First-principles data

Formula  Symmetry  System  Theory  Result  experiment
Sr3TiO5  I4/mcm  V substituting for Ti, 1 in 4  HSE  calculated largest E_g near the Fermi energy 2.685 eV; calculated energy separation between the highest filled and lowest empty states 2.685 eV; net magnetic moment of the simulation cell (spin only) 1 μB; maximum site-projected spin moment 0.766 μB  -
ZnVO3  Cmcm  -  GGA-PBEsol  K_0 131 GPa  -
LaBr2 (lanthanum bromide)  R3m  2D form, 4-layer stack  BEEF-vdW  average DOS within approximately ±0.2 eV of the Fermi level 1.603 states/eV per atom  -
C3N6Y2  C2/m  Se_N center (site 3 of 3), on 1 of 18 sublattice sites  HSE  energy of substitution 3.84 eV  -
intermetallic Ta2Mn3Ni  P63/mmc  -  r²SCAN  ρ_calc 12.70 g cm⁻³; average nearest-neighbour interatomic distance 2.462 Å; lattice parameter a 4.690 Å; c-axis lattice parameter 8.034 Å; mean interatomic distance between nickel and its 12 nearest neighbouring atoms 2.606 Å  -
intermetallic MgSc2Ir (110)  P4/mmm  13.2 Å thick film  GGA-PBEsol  workfunction 3.59 eV  -
As2CdGeRb (110)  P-1  12.5 Å thick film  MGGAC  VBM depth below vacuum 3.99 eV  -
TaCrAlC  P-6m2  -  GGA-PBEsol  ΔE_f -0.35 eV per atom  -
thortveitite-type Cd2O7V2  -  -  MACE-MPA-0 (machine-learned potential)  volume per atom 15.0 Å³/atom  Cd2O7V2 (P-1): volume 12.79 Å³/atom (296 K, diffraction)
ZrSnPtS6 (zirconium tin platinum sulfide)  P3m1  P_S center (site 2 of 6), on 1 of 24 sublattice sites  HSE06+D3(BJ)  calculated largest E_g near the Fermi energy 0.654 eV; calculated energy separation between the highest filled and lowest empty states 0.000 eV  -
WP2  Cmc21  Li substituting for W, 1 in 12  r²SCAN  average DOS within approximately ±0.4 eV of the Fermi level 0.204 states/eV per atom  -
RuOs3P2O10  C2/m  -  MACE-MPA-0 (machine-learned potential)  ΔE_f -1.12 eV per atom  -
CaAgF3 (calcium silver fluoride)  R3c  -  GGA-PBEsol  volume per atom 15.4 Å³/atom  -
BiIn2SbTe6  -  neutral Te vacancy (site 5 of 6) in a sheet, 20-atom cell, from the pure elements  r²SCAN  ΔE_f 1.10 eV  -
BaHg2  Imma  (110) surface, 6.5 Å film  GGA-PBEsol  surface energy 0.63 J/m^2  -
intermetallic AgGaAl5  P4/mmm  -  WC  average DOS within approximately ±0.4 eV of the Fermi level 0.382 states/eV per atom  -